Crystal, Space group, System, Functional, Remark, Result, experiment
Co₅SbO₁₂, "C2/m, monoclinic", +2.25% [010]/[001] shear strain, LDA, -, density of states within about 0.4 eV of the Fermi level 0.704 states/eV per atom; spin polarisation near the Fermi level -48.23 %; largest spin moment on one atom 0.509 μB, -
gallium monoarsenide (GaAs), -, -, rSCAN, -, volume 22.9 Å³/atom, volume 22.59 Å³/atom (diffraction)
AlNaGe, "P4/nmm, tetragonal", -, PBE, doubtful: it includes the strain energy of another functional's geometry, formation energy -0.20 eV/atom, -
SnGe3SSe3, Pm, -, rev-vdW-DF2, -, calculated band gap 0.61 eV, -
ordered MoS₀.₅Se₁.₅, -, "isolated sheet, uniaxial strain of -1.5% parallel to the shortest primitive vector", HSE06@PBE, -, calculated smallest direct gap 2.102 eV, -
CrLiS₂, "C2/m, monoclinic", biaxially strained by -0.8% in the (001) plane, PBEsol, -, longest distance from S to its first shell of neighbours 2.557 Å; strain normal to the (001) plane 0.490 %, -
Li₇AgO₄, "R-3m, rhombohedral", -, PBEsol, -, calculated band gap 2.26 eV, -
BaAu5, P6/mmm, +1.5% uniaxial strain along [1-100], LDA, "doubtful: the k-mesh, or the interpolation on it, may be too coarse", density of states within about 0.2 eV of the Fermi level 0.473 states/eV per atom, -